First-principles data

Task: estimate the HSE06+D3(BJ) result for SnPtS2Te2 (P2/m) (-1.2% uniaxial strain along [100]).
Answer: lowest optical phonon at the zone centre (negative if imaginary) 83.76 cm⁻¹

Task: estimate the MACE-MPA-0 (machine-learned potential) result for Tl4As3Bi (P-43m) (remark: without LO-TO splitting).
Answer: top optical phonon 137 cm⁻¹

Q: What does DFT (PBEsol) give for HfPdNi2Ge2 (P4mm)?
A: The lowest optical phonon at the zone centre (negative if imaginary) is 65.74 cm⁻¹, the resistivity from phonons at 300 K (in the basal plane) is 65.99 μΩ cm, the resistivity from phonons at 300 K (along c) is 104.9 μΩ cm, the electron-phonon coupling constant λ is 0.794 and the electrons' mean free path at 300 K is 1.852 nm.

Q: What does SCAN give for TiNiSi (P4/nmm) (on the lattice of ZrNiSi) (remark: doubtful: the cell isn't fully relaxed)?
A: The density of states within about 0.2 eV of the Fermi level is 0.577 states/eV per atom.

Task: estimate the SevenNet-l3i5 (machine-learned potential) result for ScNiC2 (Amm2) (remark: without LO-TO splitting).
Answer: top optical phonon 1357 cm⁻¹

Task: estimate the HSE06 hybrid DFT result for SrPdAg4 (F-43m).
Answer: density of states within about 0.2 eV of the Fermi level 0.211 states/eV per atom

Q: What does DFT (PBEsol) give for In2Ga2AlAs3P2 (Cm)?
A: The mean electron mass is 0.05 electron masses.

Q: What does r2SCAN meta-GGA give for BaMg4Ga2Si (P4/mmm)?
A: The volume is 23.9 Å³ per atom.

Task: estimate the PET-OMat-S (machine-learned potential) result for MgHgZn2S4 (I-42m).
Answer: volume 22.4 Å³ per atom

Task: estimate the optB86b-vdW result for Zr3N2 (R-3c).
Answer: volume 14.3 Å³ per atom

Task: estimate the PET-MAD-S 1.6 (machine-learned potential) result for Au2Cu (P4/nmm) (remark: without LO-TO splitting).
Answer: top optical phonon 204 cm⁻¹

Q: What does r2SCAN meta-GGA give for 9R-BaRuO3 (R-3m) (-1.2% uniaxial strain along [11-20])?
A: The lowest optical phonon at the zone centre (negative if imaginary) is 70.23 cm⁻¹.

Q: What does r2SCAN meta-GGA give for BaCaBiTaO6 (Cm)?
A: The mean distance from the Ca site to its 5 nearest neighbours is 2.405 Å.

Task: estimate the HISS result for Ti2RuSi2 (C2/m).
Answer: volume 14.3 Å³ per atom

Task: estimate the r2SCAN meta-GGA result for IrNi5 (Cmmm) (ε_biax = -1.5% in the (010) plane).
Answer: volume 11.1 Å³ per atom

Task: estimate the HSE06 hybrid DFT result for Ba2ZnO3 (Pnma).
Answer: lowest optical phonon at the zone centre (negative if imaginary) 48.38 cm⁻¹

Task: estimate the r2SCAN meta-GGA result for CaZn2Ga2N4 (Cm).
Answer: volume 12.2 Å³ per atom

Task: estimate the MACE-MPA-0 (machine-learned potential) result for Zr3TiN4O2 (Amm2).
Answer: transverse speed of sound in a polycrystal 2.378 km/s and elastic Debye temperature 311.1 K

Q: What does DFT (PBEsol) give for NaSnIrH6 (P3m1) (on the lattice of NaPbIrH6)?
A: The lowest optical phonon at the zone centre (negative if imaginary) is 45.66 cm⁻¹, the mean electronic relative permittivity is 7.250, the long-wavelength refractive index (mean over directions) is 2.692 and the birefringence (extraordinary less ordinary index) is -0.388.

Task: estimate the DFT-LDA result for In3Al2P2Sb3 (R3m).
Answer: volume 27.9 Å³ per atom

Q: What does EAM (force field) give for Ta2AgAl (I4/mmm) (remark: doubtful: it relaxed to a cell whose proportions differ from the given one's by over 8%)?
A: The volume is 17.5 Å³ per atom.

Q: What does DFT (PBEsol) give for B3N2As (P3m1) (at 2 GPa)?
A: The resistivity from phonons at 300 K (in the basal plane) is 13.91 μΩ cm, the resistivity from phonons at 300 K (along c) is 24.62 μΩ cm, the electron-phonon coupling constant λ is 0.431 and the electrons' mean free path at 300 K is 11.41 nm.

Task: estimate the AM05 result for ordered Mg0.5Zn0.5O (I41/amd).
Answer: calculated band gap 1.93 eV
As measured, Mg0.5Zn0.5O (alloy) has a band gap of 4.5 eV (film, metastable solid solution).

Task: estimate the r2SCAN meta-GGA result for antiperovskite Ca3SnO (Pm-3m).
Answer: volume 22.4 Å³ per atom
As measured, it has a volume of 22.59 Å³/atom (diffraction).

Task: estimate the DFT (PBEsol) result for 1T-PtTe2 (remark: without LO-TO splitting).
Answer: top optical phonon 170 cm⁻¹

Q: What does PET-OMAD-S (machine-learned potential) give for Al2S2Se (I41md)?
A: The bulk modulus is 29 GPa.

Task: estimate the r2SCAN meta-GGA result for CrNi2 (P63/mmc) (remark: doubtful; without LO-TO splitting).
Answer: top optical phonon 300 cm⁻¹

Q: What does r2SCAN meta-GGA give for Cu2SiS3 (Cmc21) (+2.25% biaxial strain in the (010) plane, other dimensions held)?
A: The lowest optical phonon at the zone centre (negative if imaginary) is 68.56 cm⁻¹, the mean electronic relative permittivity is 7.843 and the long-wavelength refractive index (mean over directions) is 2.800.

Task: estimate the DFT (PBEsol) result for Cu2MgGeSe4 (I-4).
Answer: energy of formation -0.46 eV per atom

Task: estimate the r2SCAN meta-GGA result for Hf2PdAu (Fm-3m).
Answer: density 14.61 g/cm³, mean distance to the nearest neighbour 2.899 Å, lattice constant a 6.696 Å and mean distance from the Hf site to its 8 nearest neighbours 2.899 Å

Task: estimate the r2SCAN meta-GGA result for Al6BAs7 (R3m) (remark: without LO-TO splitting).
Answer: top optical phonon 630 cm⁻¹

Task: estimate the DFT (PBEsol) result for SrIn4Bi2 (C2/m) (remark: without LO-TO splitting).
Answer: top optical phonon 125 cm⁻¹